Simulation summary

PET-OMAD-S (machine-learned potential) predicts that Sc2In3Al3N8 (Cmm2) (remark: without LO-TO splitting) has a highest Γ-point phonon frequency of 692 cm-1.
PET-OMAD-S (machine-learned potential) gives tetragonal CsS₂ (I4/mmm, tetragonal) (remark: without LO-TO splitting) a highest Γ-point phonon frequency of 594 cm-1.
PET-MAD-S 1.6 (machine-learned potential) predicts that rock-salt PbSe (Fm-3m) (+2% biaxial strain in the (001) plane, other dimensions held) (remark: without LO-TO splitting) has a highest Γ-point phonon frequency of 40 cm-1. As measured, unstrained PbSe (NaCl type, Fm-3m) has a zone-centre TO phonon of 44 cm⁻¹ (77 K).
PET-OMAD-S (machine-learned potential) gives Al6Sb5As (Pm) (remark: without LO-TO splitting) a highest Γ-point phonon frequency of 342 cm-1.
PBE predicts that hcp Sc (P63/mmc) (remark: without LO-TO splitting) has a highest Γ-point phonon frequency of 227 cm-1. Measurements on it find a highest zone-centre phonon of 230.5 cm⁻¹ (inelastic neutron scattering).
PET-MAD-S 1.6 (machine-learned potential) gives trigonal ordered Ge₀.₆₂₅Si₀.₃₇₅ (P3m1, trigonal) (+3.6% [11̄00] uniaxial strain) (remark: without LO-TO splitting) a highest Γ-point phonon frequency of 472 cm-1.
PBE predicts that 2H delafossite copper indium oxide ((112̄0) in-plane biaxial strain of -1.6%) (remark: without LO-TO splitting) has a highest Γ-point phonon frequency of 709 cm-1. Experiment gives unstrained CuInO2 (3-layer polytype, R-3m) a highest zone-centre phonon of 678 cm⁻¹ (powder, Raman).
PBE predicts that rhombohedral silver chromium diselenide (AgCrSe₂) (R3m, rhombohedral) ((0001) in-plane biaxial strain of -0.5%) (remark: without LO-TO splitting) has a highest Γ-point phonon frequency of 267 cm-1. In experiments on unstrained AgCrSe2 (R3m), the highest zone-centre phonon is 263.7 cm⁻¹ (single crystal, in the basal plane, 14 K, infrared reflectivity).